Relaxed structures from a DFT study of Ca on Y's site in YOF (R-3m)

They can include metastable forms and reference structures, such as a clean host or a free molecule. Learned potentials proposed many of the starting structures, and made any amorphous part.

A periodic cell (CaF22O22Y21, charge +1), relaxed in HSE06 with forces of up to 0.36 eV/Å left:
66
Lattice="7.5924 -6.5752 0 -7.5924 -2.1917 6.2998 -1.8981 -7.6711 -6.2998" pbc="T T T"
F -0.358 -8.557 -5.322
Y 3.644 -13.063 -4.803
Y -1.955 -9.953 -4.504
Y 1.884 -9.828 -4.539
O 0.015 -10.964 -4.031
O 3.765 -10.959 -4.016
O 1.912 -7.661 -4.033
O -2.323 -7.437 -3.637
O -3.33 -6.834 -2.696
O -0.002 -13.163 -2.281
O -1.876 -9.975 -2.305
O 1.921 -9.849 -2.284
O 5.71 -9.844 -2.318
O 0.084 -6.553 -2.306
Y 0.018 -10.975 -1.766
Y 3.864 -10.865 -1.762
Y -5.749 -7.779 -1.762
Y 5.72 -7.67 -1.775
Y -3.801 -10.948 -1.729
Y 1.914 -7.655 -1.743
Y -0.003 -4.392 -1.729
Ca -1.726 -7.773 -1.438
F 2.266 -12.272 -0.994
F -7.543 -8.803 -0.723
F 3.85 -8.763 -0.699
F -3.857 -8.712 -0.675
F -1.958 -5.451 -0.665
F 1.898 -5.463 -0.672
F 0.032 -2.205 -0.696
F -1.907 -12.112 -0.649
F -5.854 -11.938 -0.587
F 0.095 -8.829 -0.612
F 0.137 -11.086 0.576
F 3.759 -4.332 0.615
F -1.887 -14.361 0.688
F -3.792 -10.958 0.668
F 1.932 -7.65 0.7
F -5.766 -7.627 0.712
F 5.762 -7.624 0.682
F -3.871 -4.352 0.682
F -0.028 -4.369 0.718
F -1.88 -7.675 0.816
Y -1.89 -12.058 1.714
Y -3.783 -8.773 1.725
Y 3.779 -8.771 1.727
Y -1.932 -5.481 1.745
Y 1.872 -5.475 1.741
Y -7.542 -8.674 1.807
Y 0.016 -8.747 1.752
Y -5.69 -5.472 1.755
O -1.856 -9.899 2.256
O 1.877 -9.851 2.308
O -3.813 -6.577 2.28
O -7.612 -6.536 2.315
O -0.006 -6.55 2.309
O 3.791 -6.531 2.296
O -1.944 -3.297 2.285
O -3.782 -8.772 3.979
O -0.01 -8.746 4.004
O -5.698 -5.481 3.981
O -1.946 -5.449 4.026
O -3.805 -2.221 3.964
Y -3.832 -6.575 4.516
Y -0.009 -6.555 4.548
Y -5.729 -3.29 4.539
F -1.93 -7.652 5.535

A periodic cell (CaF22O22Y21, charge -1), relaxed in HSE06:
66
Lattice="7.5924 -6.5752 0 -7.5924 -2.1917 6.2998 -1.8981 -7.6711 -6.2998" pbc="T T T"
F 0.023 -8.778 -5.626
Y 1.91 -9.868 -4.561
Y 3.814 -13.162 -4.531
Y -1.896 -9.848 -4.538
O -1.897 -7.677 -4.062
O 0.022 -10.957 -4.015
O 3.81 -10.95 -4.011
O 1.909 -7.685 -4.018
O 0.002 -13.148 -2.295
O -5.705 -9.869 -2.306
O -1.9 -9.946 -2.32
O 1.902 -9.868 -2.307
O 5.692 -9.855 -2.298
O -3.866 -6.536 -2.312
O 0.071 -6.535 -2.311
Y -3.786 -10.948 -1.755
Y 1.884 -7.67 -1.752
Y 3.795 -10.974 -1.746
Y -0.009 -10.946 -1.749
Y -5.68 -7.667 -1.744
Ca -1.898 -7.674 -1.695
Y 5.688 -7.672 -1.742
Y -0.007 -4.398 -1.742
F -5.688 -12.061 -0.698
F -1.898 -12.074 -0.677
F 1.876 -12.047 -0.662
F -7.599 -8.77 -0.691
F -3.837 -8.789 -0.674
F 0.035 -8.788 -0.675
F 3.789 -8.765 -0.689
F 1.923 -5.468 -0.667
F -1.899 -5.431 -0.664
F -0.004 -2.178 -0.69
F -1.899 -14.237 0.683
F -3.786 -10.966 0.682
F -0.018 -10.956 0.695
F -5.706 -7.664 0.701
F -1.902 -7.667 0.746
F 1.895 -7.666 0.692
F 5.67 -7.679 0.678
F -3.82 -4.382 0.693
F 0.015 -4.377 0.695
F 3.813 -4.383 0.687
Y -1.9 -12.053 1.742
Y -3.798 -8.762 1.731
Y -0.013 -8.759 1.73
Y 3.785 -8.769 1.738
Y -5.709 -5.479 1.745
Y -1.899 -5.48 1.73
Y 1.908 -5.473 1.746
Y -7.608 -8.777 1.767
O -1.905 -9.863 2.298
O 1.881 -9.864 2.295
O -7.604 -6.561 2.292
O -3.807 -6.566 2.299
O 0.008 -6.567 2.296
O 3.788 -6.587 2.289
O -1.918 -3.289 2.278
O -3.798 -8.761 3.999
O -0.007 -8.763 3.997
O -5.697 -5.478 4.008
O -1.895 -5.482 3.996
Y -3.794 -6.574 4.556
Y 0.004 -6.571 4.557
Y -5.701 -3.285 4.557
F -1.895 -7.672 5.604

A periodic cell (CaF22O22Y21, net moment 1 μB), relaxed in HSE06:
66
Lattice="7.5924 -6.5752 0 -7.5924 -2.1917 6.2998 -1.8981 -7.6711 -6.2998" pbc="T T T"
F -0.061 -8.732 -5.583
Y 3.705 -13.096 -4.577
Y -1.901 -9.972 -4.563
Y 1.893 -9.845 -4.562
O -1.904 -7.668 -4.115
O 0.019 -10.975 -4.018
O 3.78 -10.934 -4.027
O 1.922 -7.67 -4.02
O -1.899 -9.888 -2.355
O -3.798 -6.568 -2.372
O 0.013 -6.568 -2.364
O 0.004 -13.146 -2.294
O -5.689 -9.862 -2.307
O 1.901 -9.858 -2.302
O 5.687 -9.873 -2.307
Y 3.805 -10.975 -1.753
Y -5.67 -7.668 -1.758
Y -0.014 -4.402 -1.758
Y -3.79 -10.938 -1.745
Y 0 -10.943 -1.749
Y 1.877 -7.673 -1.746
Y 5.692 -7.679 -1.733
Ca -1.893 -7.673 -1.517
F -1.889 -12.06 -0.68
F 1.917 -12.064 -0.703
F -5.721 -12.035 -0.668
F -7.567 -8.756 -0.695
F -3.829 -8.771 -0.655
F 0.028 -8.78 -0.656
F 3.813 -8.764 -0.677
F 1.877 -5.486 -0.692
F -0.008 -2.218 -0.691
F -1.9 -5.445 -0.648
F -1.896 -14.295 0.708
F -3.781 -10.958 0.681
F 0.009 -10.959 0.688
F 1.898 -7.671 0.692
F -5.689 -7.65 0.705
F 5.735 -7.648 0.712
F -3.82 -4.382 0.694
F 0.006 -4.401 0.708
F 3.782 -4.384 0.679
F -1.896 -7.676 0.788
Y -1.899 -12.047 1.738
Y 3.791 -8.772 1.737
Y -7.501 -8.707 1.731
Y -5.69 -5.457 1.745
Y -3.778 -8.769 1.752
Y 0.003 -8.769 1.756
Y -1.914 -5.493 1.757
Y 1.885 -5.497 1.75
O -1.891 -9.876 2.311
O 1.897 -9.853 2.31
O -3.807 -6.571 2.308
O 0 -6.576 2.317
O 3.775 -6.579 2.281
O -7.587 -6.548 2.284
O -1.917 -3.308 2.282
O -3.801 -8.77 4.011
O -0.001 -8.768 4.023
O -5.7 -5.476 4.006
O -1.906 -5.471 4.02
Y -3.807 -6.574 4.555
Y 0.002 -6.571 4.566
Y -5.695 -3.283 4.565
F -1.911 -7.665 5.605

A periodic cell (CaF22O22Y21, charge +3), relaxed in HSE06 with forces of up to 0.12 eV/Å left:
66
Lattice="7.5924 -6.5752 0 -7.5924 -2.1917 6.2998 -1.8981 -7.6711 -6.2998" pbc="T T T"
F -0.299 -8.608 -5.329
Y 3.586 -12.998 -4.836
Y -1.894 -10.074 -4.549
Y 1.85 -9.765 -4.523
O 3.698 -10.937 -4.07
O 0.078 -10.999 -4.002
O 1.98 -14.183 -3.913
O 1.831 -7.568 -3.923
O -1.698 -7.076 -3.309
O -2.942 -6.623 -2.78
O -0.564 -6.619 -2.547
O 5.68 -9.817 -2.376
O -0.043 -13.189 -2.255
O -1.881 -9.992 -2.329
O 1.96 -9.848 -2.245
Y 0.035 -10.994 -1.766
Y 3.892 -10.873 -1.753
Y 5.751 -7.647 -1.799
Y -0.089 -4.303 -1.762
Y -3.822 -10.999 -1.738
Y -5.816 -7.815 -1.737
Y 2.045 -7.756 -1.664
Ca -1.89 -8.013 -1.255
F 2.348 -12.339 -1.164
F 1.557 -5.673 -1.018
F -7.563 -8.826 -0.704
F -3.913 -8.713 -0.7
F -0.041 -2.233 -0.7
F -1.956 -12.114 -0.64
F -5.847 -12.013 -0.56
F 0.124 -8.725 -0.629
F 3.962 -8.702 -0.624
F -1.936 -5.367 -0.604
F 0.156 -11.062 0.539
F 3.608 -4.535 0.526
F -5.732 -7.579 0.64
F -3.939 -4.341 0.648
F -1.927 -14.4 0.695
F -3.849 -10.884 0.696
F 2.016 -7.606 0.725
F 0.074 -4.401 0.706
F -1.917 -7.683 0.883
F -1.531 -0.887 0.964
Y -7.467 -8.609 1.545
Y -1.92 -12.039 1.68
Y -1.948 -5.504 1.738
Y -3.791 -8.767 1.776
Y 3.804 -8.788 1.774
Y 0.039 -8.742 1.769
Y 1.876 -5.512 1.802
Y -5.696 -5.433 1.769
O -1.842 -9.889 2.247
O 1.888 -9.839 2.321
O -3.854 -6.575 2.285
O -0.019 -6.559 2.309
O -7.609 -6.55 2.281
O -1.934 -3.335 2.259
O -3.76 -8.796 3.996
O 0.006 -8.746 4.014
O -5.744 -5.471 3.998
O -1.984 -5.478 4.02
O -3.813 -2.268 3.991
Y -3.872 -6.58 4.497
Y -0.071 -6.56 4.536
Y -5.729 -3.316 4.548
F -1.953 -7.673 5.544

A periodic cell (CaF22O22Y21, net moment 1 μB), relaxed in HSE06 with forces of up to 0.20 eV/Å left:
66
Lattice="7.5924 -6.5752 0 -7.5924 -2.1917 6.2998 -1.8981 -7.6711 -6.2998" pbc="T T T"
F -0.015 -8.762 -5.609
Y 1.908 -9.862 -4.574
Y 3.727 -13.139 -4.531
O 0.01 -10.979 -4.019
O 3.799 -10.948 -4.024
O -1.898 -7.8 -4.002
O 1.919 -7.679 -4.016
O -1.899 -9.786 -2.422
O 0.004 -13.138 -2.289
O -5.695 -9.866 -2.313
O 1.902 -9.863 -2.317
O 5.693 -9.861 -2.316
O -3.854 -6.535 -2.332
O 0.06 -6.538 -2.332
Y 3.802 -10.961 -1.751
Y -3.819 -10.929 -1.761
Y 0.027 -10.929 -1.759
Y 5.687 -7.668 -1.75
Y -0.001 -4.394 -1.765
Y -5.685 -7.662 -1.738
Y 1.889 -7.665 -1.741
Ca -1.894 -7.59 -1.55
F -5.697 -12.04 -0.695
F -1.895 -12.014 -0.727
F 1.879 -12.035 -0.685
F -7.587 -8.765 -0.689
F -3.822 -8.782 -0.672
F 0.023 -8.784 -0.674
F 3.8 -8.765 -0.691
F 1.921 -5.471 -0.679
F -1.903 -5.424 -0.661
F -0.004 -2.201 -0.706
F -3.788 -10.968 0.674
F -0.011 -10.96 0.686
F -5.698 -7.668 0.7
F 1.894 -7.67 0.69
F 5.706 -7.668 0.69
F -3.82 -4.382 0.697
F 0.014 -4.41 0.683
F 3.809 -4.386 0.703
F -1.896 -14.34 0.75
F -1.896 -7.663 0.776
Y 0.001 -2.302 1.649
Y -1.896 -12.051 1.737
Y -3.784 -8.765 1.739
Y -0.005 -8.766 1.742
Y 3.788 -8.775 1.727
Y -5.697 -5.467 1.738
Y 1.897 -5.497 1.747
Y -7.519 -8.754 1.766
Y -1.913 -5.496 1.752
O -1.899 -9.87 2.297
O 1.89 -9.855 2.298
O -7.591 -6.568 2.275
O -3.809 -6.571 2.305
O 0.006 -6.57 2.317
O 3.781 -6.591 2.291
O -1.906 -3.309 2.278
O -3.796 -8.765 3.999
O -0.005 -8.764 4.007
O -5.698 -5.472 4
O -1.901 -5.465 4.013
Y -5.697 -3.279 4.55
Y -3.799 -6.573 4.556
Y 0.001 -6.572 4.561
F -1.902 -7.664 5.611

A periodic cell (CaF22O22Y21, charge +2, net moment 1 μB), relaxed in DD-RSH-CAM with forces of up to 0.21 eV/Å left:
66
Lattice="7.5924 -6.5752 0 -7.5924 -2.1917 6.2998 -1.8981 -7.6711 -6.2998" pbc="T T T"
F -0.413 -8.538 -5.18
Y 3.586 -13.022 -4.871
Y 1.887 -9.819 -4.532
O 1.927 -14.179 -3.963
O 0.035 -11.011 -4.039
O 3.751 -10.983 -3.98
O -2.394 -7.395 -3.544
O -3.257 -6.878 -2.742
O 0.056 -6.567 -2.354
O -0.033 -13.185 -2.264
O -1.868 -9.969 -2.345
O -5.708 -9.894 -2.328
O 1.907 -9.798 -2.281
O 5.709 -9.828 -2.314
Y 0.014 -10.977 -1.776
Y 5.737 -7.657 -1.784
Y 1.909 -7.62 -1.755
Y -0.016 -4.403 -1.756
Y -3.798 -10.943 -1.739
Y 3.832 -10.751 -1.698
Y -5.833 -7.797 -1.709
Ca -1.674 -7.81 -1.371
F 2.328 -12.294 -1.136
F -7.553 -8.837 -0.676
F -3.841 -8.683 -0.716
F 3.877 -8.71 -0.671
F -2.012 -5.476 -0.713
F 1.883 -5.481 -0.697
F 0.05 -2.223 -0.676
F -1.921 -12.126 -0.643
F -5.894 -11.915 -0.554
F 0.109 -8.822 -0.58
F 0.17 -11.113 0.537
F 3.75 -4.337 0.58
F -1.911 -14.414 0.748
F -3.783 -10.962 0.669
F -5.761 -7.588 0.666
F 1.954 -7.638 0.73
F -0.041 -4.421 0.694
F -3.902 -4.33 0.661
F -1.869 -7.678 0.83
F 5.836 -7.575 0.751
Y -1.89 -12.062 1.719
Y -3.748 -8.774 1.721
Y -7.451 -8.651 1.747
Y -1.949 -5.496 1.745
Y 1.873 -5.509 1.75
Y -0.025 -2.399 1.729
Y 3.786 -8.765 1.751
Y 0.029 -8.743 1.767
Y -5.693 -5.452 1.764
O -5.646 -9.828 2.244
O -1.837 -9.905 2.252
O 1.882 -9.848 2.316
O -3.825 -6.575 2.266
O -0.018 -6.551 2.32
O -7.61 -6.532 2.303
O -1.948 -3.314 2.27
O -3.769 -8.771 3.965
O -0.002 -8.746 4.015
O -5.709 -5.485 3.975
O -1.964 -5.443 4.023
Y -3.847 -6.578 4.495
Y -0.042 -6.554 4.546
Y -5.73 -3.307 4.529
F -1.943 -7.645 5.526

A periodic cell (CaF22O22Y21, charge +1), relaxed in DD-RSH-CAM with forces of up to 0.12 eV/Å left:
66
Lattice="7.5924 -6.5752 0 -7.5924 -2.1917 6.2998 -1.8981 -7.6711 -6.2998" pbc="T T T"
F -0.37 -8.55 -5.29
Y 3.649 -13.064 -4.795
Y -1.952 -9.964 -4.509
Y 1.889 -9.827 -4.538
O 0.019 -10.969 -4.031
O 3.764 -10.952 -4.009
O 1.915 -7.656 -4.033
O -2.332 -7.431 -3.629
O -3.315 -6.844 -2.708
O -0.005 -13.169 -2.28
O -1.878 -9.991 -2.312
O 1.92 -9.843 -2.283
O 5.712 -9.838 -2.318
O 0.096 -6.543 -2.31
Y 0.015 -10.978 -1.768
Y 3.864 -10.854 -1.757
Y -5.754 -7.784 -1.762
Y 5.721 -7.669 -1.777
Y -3.802 -10.95 -1.729
Y 1.916 -7.653 -1.744
Y -0.002 -4.389 -1.728
Ca -1.73 -7.771 -1.442
F 2.283 -12.283 -1.029
F -7.538 -8.807 -0.73
F 3.851 -8.765 -0.701
F -3.868 -8.721 -0.67
F 1.903 -5.461 -0.67
F -1.958 -5.438 -0.658
F 0.037 -2.202 -0.701
F -1.91 -12.117 -0.646
F -5.866 -11.929 -0.579
F 0.084 -8.827 -0.611
F 0.147 -11.097 0.565
F 3.772 -4.334 0.616
F -1.887 -14.36 0.689
F -3.79 -10.959 0.669
F 1.929 -7.653 0.701
F -5.774 -7.621 0.716
F 5.763 -7.622 0.681
F -3.88 -4.352 0.684
F -0.025 -4.365 0.722
F -1.882 -7.675 0.815
Y -1.892 -12.058 1.713
Y -3.782 -8.779 1.726
Y 3.777 -8.77 1.725
Y -1.932 -5.481 1.748
Y 1.873 -5.478 1.741
Y -7.536 -8.671 1.804
Y 0.018 -8.746 1.752
Y -5.69 -5.471 1.761
O -1.852 -9.897 2.253
O 1.876 -9.852 2.31
O -3.813 -6.58 2.28
O -0.01 -6.552 2.308
O -7.612 -6.532 2.319
O 3.785 -6.534 2.297
O -1.948 -3.299 2.282
O -3.777 -8.769 3.98
O -0.012 -8.742 4.004
O -5.699 -5.48 3.98
O -1.95 -5.451 4.026
O -3.808 -2.226 3.957
Y -3.835 -6.576 4.519
Y -0.012 -6.55 4.549
Y -5.729 -3.29 4.533
F -1.929 -7.651 5.54

A periodic cell (CaF22O22Y21, charge -1), relaxed in DD-RSH-CAM:
66
Lattice="7.5924 -6.5752 0 -7.5924 -2.1917 6.2998 -1.8981 -7.6711 -6.2998" pbc="T T T"
F 0.024 -8.78 -5.624
Y 1.909 -9.867 -4.561
Y 3.815 -13.163 -4.53
Y -1.897 -9.849 -4.535
O -1.895 -7.676 -4.071
O 0.023 -10.96 -4.013
O 3.81 -10.948 -4.011
O 1.913 -7.685 -4.015
O 0.001 -13.148 -2.3
O -1.901 -9.959 -2.324
O -5.706 -9.869 -2.309
O 1.904 -9.867 -2.308
O 5.692 -9.854 -2.3
O -3.878 -6.53 -2.317
O 0.082 -6.527 -2.319
Y -3.785 -10.948 -1.754
Y 1.883 -7.668 -1.751
Y 3.796 -10.975 -1.747
Y -0.01 -10.945 -1.748
Y -5.681 -7.665 -1.744
Ca -1.899 -7.674 -1.691
Y 5.689 -7.672 -1.741
Y -0.008 -4.399 -1.74
F -5.688 -12.063 -0.7
F -1.898 -12.076 -0.678
F 1.873 -12.044 -0.662
F -7.599 -8.771 -0.696
F -3.844 -8.791 -0.673
F 0.039 -8.79 -0.674
F 3.789 -8.764 -0.693
F 1.925 -5.465 -0.667
F -1.899 -5.427 -0.664
F -0.003 -2.178 -0.692
F -1.897 -14.237 0.685
F -3.787 -10.967 0.684
F -0.018 -10.956 0.7
F -5.706 -7.662 0.703
F 1.897 -7.667 0.695
F 5.67 -7.679 0.679
F -3.822 -4.382 0.695
F 0.014 -4.378 0.699
F 3.815 -4.383 0.691
F -1.902 -7.668 0.757
Y -1.9 -12.053 1.741
Y -3.797 -8.762 1.729
Y -0.014 -8.759 1.729
Y 3.787 -8.769 1.736
Y -5.709 -5.478 1.744
Y -1.901 -5.482 1.729
Y 1.907 -5.474 1.743
Y -7.606 -8.777 1.767
O -1.905 -9.863 2.303
O 1.883 -9.862 2.298
O -7.604 -6.559 2.295
O -3.809 -6.566 2.302
O 0.008 -6.567 2.3
O 3.786 -6.589 2.29
O -1.92 -3.292 2.28
O -3.797 -8.761 3.996
O -0.005 -8.763 3.995
O -5.699 -5.477 4.005
O -1.895 -5.483 3.994
Y -3.796 -6.573 4.556
Y 0.003 -6.571 4.558
Y -5.699 -3.285 4.558
F -1.896 -7.671 5.599

A periodic cell (CaF22O22Y21, net moment 1 μB), relaxed in DD-RSH-CAM:
66
Lattice="7.5924 -6.5752 0 -7.5924 -2.1917 6.2998 -1.8981 -7.6711 -6.2998" pbc="T T T"
F -0.062 -8.731 -5.579
Y 3.689 -13.086 -4.578
Y -1.9 -9.993 -4.567
Y 1.89 -9.839 -4.563
O -1.902 -7.67 -4.144
O 0.019 -10.982 -4.019
O 3.774 -10.929 -4.028
O 1.928 -7.665 -4.021
O -1.9 -9.9 -2.364
O -3.811 -6.56 -2.38
O 0.022 -6.562 -2.374
O 0.001 -13.146 -2.295
O -5.686 -9.86 -2.309
O 1.898 -9.856 -2.305
O 5.686 -9.875 -2.309
Y 3.801 -10.976 -1.753
Y -5.668 -7.664 -1.759
Y -0.013 -4.404 -1.76
Y -3.788 -10.938 -1.745
Y -0.003 -10.943 -1.748
Y 1.876 -7.671 -1.745
Y 5.692 -7.68 -1.73
Ca -1.895 -7.672 -1.512
F -1.889 -12.064 -0.677
F 1.913 -12.061 -0.701
F -5.722 -12.034 -0.667
F -7.564 -8.755 -0.694
F -3.831 -8.772 -0.653
F 0.028 -8.78 -0.654
F 3.814 -8.763 -0.676
F 1.879 -5.484 -0.691
F -0.008 -2.222 -0.69
F -1.901 -5.443 -0.645
F -1.895 -14.298 0.714
F -3.779 -10.957 0.682
F 0.008 -10.957 0.691
F 1.896 -7.672 0.695
F -5.685 -7.646 0.708
F 5.738 -7.648 0.718
F -3.822 -4.382 0.697
F 0.006 -4.407 0.712
F 3.78 -4.382 0.681
F -1.896 -7.677 0.793
Y -1.9 -12.047 1.738
Y 3.792 -8.772 1.737
Y -7.483 -8.697 1.726
Y -5.688 -5.451 1.745
Y -3.772 -8.77 1.753
Y 0.003 -8.769 1.758
Y -1.917 -5.498 1.758
Y 1.882 -5.502 1.751
O -1.889 -9.877 2.315
O 1.898 -9.851 2.313
O -3.809 -6.572 2.311
O -0.002 -6.578 2.321
O 3.771 -6.577 2.28
O -7.582 -6.544 2.282
O -1.917 -3.316 2.281
O -3.799 -8.769 4.01
O 0 -8.77 4.024
O -5.698 -5.475 4.005
O -1.905 -5.472 4.019
Y -3.807 -6.574 4.555
Y 0.003 -6.574 4.57
Y -5.693 -3.283 4.567
F -1.913 -7.665 5.608

A periodic cell (CaF22O22Y21, charge +3), relaxed in DD-RSH-CAM with forces of up to 0.61 eV/Å left:
66
Lattice="7.5924 -6.5752 0 -7.5924 -2.1917 6.2998 -1.8981 -7.6711 -6.2998" pbc="T T T"
F -0.419 -8.543 -5.172
Y 3.524 -12.972 -4.972
Y 1.875 -9.803 -4.534
O 0.039 -11.022 -4.038
O 3.733 -11.029 -3.968
O 1.999 -14.137 -3.928
O -2.292 -7.392 -3.42
O -3.197 -6.895 -2.807
O -1.86 -9.912 -2.364
O -0.048 -6.622 -2.405
O -0.036 -13.186 -2.267
O -5.708 -9.884 -2.312
O 1.905 -9.783 -2.284
O 5.698 -9.834 -2.32
Y 0.019 -10.981 -1.78
Y 5.74 -7.66 -1.801
Y 1.902 -7.615 -1.769
Y -0.039 -4.41 -1.778
Y -3.801 -10.941 -1.744
Y 3.818 -10.712 -1.67
Y -5.86 -7.795 -1.685
F 2.349 -12.296 -1.171
Ca -1.633 -7.865 -1.238
F -2.068 -5.541 -0.765
F 1.824 -5.513 -0.754
F -1.925 -12.117 -0.654
F -7.575 -8.831 -0.665
F -3.807 -8.644 -0.745
F 0.025 -2.238 -0.677
F -5.897 -11.911 -0.55
F 3.903 -8.673 -0.645
F 0.166 -8.823 -0.543
F 0.169 -11.122 0.529
F 3.69 -4.345 0.538
F -5.738 -7.583 0.646
F -3.789 -10.967 0.678
F -0.055 -4.457 0.671
F -3.893 -4.318 0.66
F -1.942 -14.472 0.788
F 1.994 -7.612 0.766
F 5.931 -7.492 0.839
F -1.858 -7.681 0.899
Y -1.891 -12.059 1.716
Y -3.744 -8.781 1.73
Y -7.423 -8.645 1.692
Y -0.01 -2.439 1.692
Y 3.794 -8.761 1.773
Y 0.053 -8.746 1.795
Y -1.959 -5.491 1.756
Y 1.864 -5.517 1.761
Y -5.697 -5.441 1.759
O -5.651 -9.817 2.247
O -1.821 -9.914 2.255
O 1.9 -9.845 2.326
O -3.838 -6.575 2.256
O -7.611 -6.544 2.286
O -0.016 -6.546 2.328
O -1.939 -3.307 2.269
O -3.776 -8.778 3.957
O 0.001 -8.743 4.025
O -5.735 -5.486 3.97
O -1.985 -5.438 4.018
Y -3.877 -6.574 4.464
Y -0.054 -6.542 4.533
Y -5.733 -3.315 4.536
F -1.965 -7.64 5.479

A periodic cell (CaF22O22Y21, charge +3, net moment 2 μB), relaxed in HSE06 with forces of up to 0.36 eV/Å left:
66
Lattice="7.5924 -6.5752 0 -7.5924 -2.1917 6.2998 -1.8981 -7.6711 -6.2998" pbc="T T T"
F -0.322 -8.594 -5.311
Y 3.574 -13.026 -4.892
Y -1.92 -10.051 -4.564
Y 1.863 -9.814 -4.535
O 0.035 -10.998 -4.022
O 3.729 -11.009 -3.991
O 1.89 -7.618 -3.999
O 1.964 -14.172 -3.927
O -2.049 -7.268 -3.583
O -3.015 -6.806 -2.856
O -0.043 -13.173 -2.263
O -5.717 -9.906 -2.301
O -1.879 -9.914 -2.346
O 1.92 -9.825 -2.267
O 5.688 -9.818 -2.332
O -0.059 -6.627 -2.328
Y 0.001 -10.977 -1.769
Y 5.74 -7.644 -1.791
Y -3.808 -10.954 -1.739
Y 3.84 -10.78 -1.697
Y -5.844 -7.795 -1.714
Y 1.987 -7.707 -1.711
Y -0.061 -4.304 -1.732
Ca -1.76 -7.89 -1.267
F 2.363 -12.325 -1.135
F 1.717 -5.569 -0.849
F -1.941 -12.074 -0.665
F -7.576 -8.814 -0.669
F 3.889 -8.707 -0.658
F -3.853 -8.644 -0.733
F -1.992 -5.481 -0.7
F -0.009 -2.221 -0.684
F -5.851 -11.981 -0.572
F 0.124 -8.815 -0.57
F 0.154 -11.137 0.55
F 3.661 -4.427 0.561
F -1.926 -14.358 0.693
F -3.817 -10.935 0.693
F -5.751 -7.591 0.659
F 1.991 -7.619 0.731
F -0.017 -4.406 0.697
F -3.9 -4.337 0.665
F 5.891 -7.54 0.816
F -1.893 -7.684 0.887
Y -7.455 -8.646 1.632
Y -1.904 -12.063 1.703
Y -1.953 -5.491 1.748
Y -3.768 -8.778 1.753
Y 3.792 -8.769 1.776
Y 0.04 -8.744 1.785
Y 1.864 -5.506 1.773
Y -5.7 -5.448 1.773
O -1.835 -9.905 2.254
O 1.89 -9.847 2.324
O -7.62 -6.582 2.328
O -3.848 -6.576 2.279
O -0.019 -6.55 2.312
O -1.941 -3.311 2.277
O -3.774 -8.788 3.981
O 0.003 -8.737 4.027
O -5.741 -5.467 3.994
O -1.981 -5.449 4.017
Y -3.868 -6.568 4.493
Y -0.061 -6.539 4.538
Y -5.729 -3.303 4.557
F -1.961 -7.649 5.509

A periodic cell (CaF22O22Y21, charge +3), relaxed in DD-RSH-CAM with forces of up to 0.35 eV/Å left:
66
Lattice="7.5924 -6.5752 0 -7.5924 -2.1917 6.2998 -1.8981 -7.6711 -6.2998" pbc="T T T"
F -0.291 -8.609 -5.328
Y 3.595 -13.011 -4.83
Y -1.892 -10.073 -4.548
Y 1.853 -9.768 -4.52
O 3.692 -10.944 -4.067
O 0.079 -11 -3.994
O 1.968 -14.19 -3.911
O 1.837 -7.567 -3.924
O -1.675 -7.078 -3.332
O -2.897 -6.611 -2.813
O -0.569 -6.627 -2.562
O 5.674 -9.814 -2.371
O -0.052 -13.187 -2.253
O -1.885 -10.002 -2.329
O 1.964 -9.841 -2.245
Y 0.032 -10.995 -1.764
Y -0.085 -4.282 -1.755
Y -3.821 -11 -1.737
Y 3.889 -10.866 -1.749
Y -5.834 -7.819 -1.728
Y 2.055 -7.753 -1.662
Ca -1.894 -7.998 -1.27
F 2.353 -12.346 -1.191
F 1.547 -5.676 -1.053
F -7.563 -8.825 -0.701
F -3.914 -8.707 -0.706
F -0.049 -2.228 -0.703
F -1.962 -12.117 -0.632
F -5.846 -12.016 -0.555
F 0.114 -8.717 -0.625
F 3.948 -8.707 -0.634
F -1.922 -5.345 -0.591
F 0.16 -11.07 0.536
F 3.618 -4.559 0.526
F -5.748 -7.578 0.637
F -3.943 -4.347 0.648
F -1.92 -14.406 0.697
F -3.851 -10.888 0.706
F 2.015 -7.602 0.721
F 0.09 -4.389 0.717
F -1.925 -7.686 0.875
F -1.529 -0.887 0.986
Y -7.465 -8.608 1.547
Y -1.923 -12.042 1.686
Y -1.947 -5.504 1.736
Y -3.793 -8.766 1.775
Y 3.792 -8.798 1.776
Y 0.031 -8.738 1.765
Y 1.876 -5.514 1.807
Y -5.697 -5.439 1.775
O -1.843 -9.889 2.245
O 1.88 -9.839 2.321
O -7.604 -6.55 2.291
O -3.852 -6.577 2.29
O -0.023 -6.56 2.314
O -1.935 -3.337 2.259
O -3.754 -8.793 3.997
O 0.003 -8.746 4.007
O -5.739 -5.46 4
O -1.984 -5.479 4.022
O -3.82 -2.268 3.993
Y -1.846 -9.835 4.489
Y -3.865 -6.576 4.505
Y -0.073 -6.56 4.542
Y -5.731 -3.312 4.55
F -1.946 -7.679 5.557
